r2SCAN meta-GGA run on Zn₂Ge (space group #227) finished: average DOS within approximately ±0.2 eV of the Fermi level = 0.291 states/eV per atom
HSE06@PBE run on In2AlP3 (space group I-4m2) finished: calculated VBM–CBM gap = 1.86 eV
GGA-PBEsol run on ordered TiSe₁.₅S₀.₅, two-dimensional crystal finished: formation energy per atom = -1.17 eV per atom
GGA-PBEsol run on AuCu₅Sn₆ (space group #164) finished: a = 4.156 angstrom, unit-cell edge length c = 15.23 angstrom, calculated density = 8.943 g/cm^3, nearest-neighbor distance averaged over all atoms = 2.600 angstrom, shortest Cu nearest-neighbour distance = 2.472 angstrom, maximum distance from Cu to its first-shell neighbors = 2.702 angstrom
SevenNet-l3i5 (machine-learned potential) run on Ag₂CdIn (space group #25) finished: arithmetic mean of the Voigt and Reuss shear moduli = 6.99 GPa, modulus of elasticity (Hill average) = 20.20 GPa, isotropic Poisson ratio (VRH) = 0.444, polycrystalline P-wave velocity = 2.766 km s⁻¹, polycrystalline shear wave velocity = 0.877 km s⁻¹, Debye temperature ΘD from the average sound velocity = 109.1 K
PET-OMAD-S (machine-learned potential) run on ordered Cd₀.₇₅Zn₀.₂₅Se (space group #6), +1.6% axial strain in the [100] direction finished: strain energy per atom = 1.475 meV per atom, applied uniaxial stress (σ > 0 for tension) = 1.127 GPa
SCAN run on Cu3Se2 (space group Cmm2), -2.4% biaxial strain in the (001) plane finished: average DOS within approximately ±0.2 eV of the Fermi level = 0.792 states/eV per atom
GGA-PBEsol run on polar orthorhombic hafnia (space group #29), ε_biax = +0.8% in the (010) plane finished: mean atomic volume = 11.0 Å³/atom; vs observed: unstrained HfO2 (P21/c): volume = 11.53 Å³/atom (diffraction)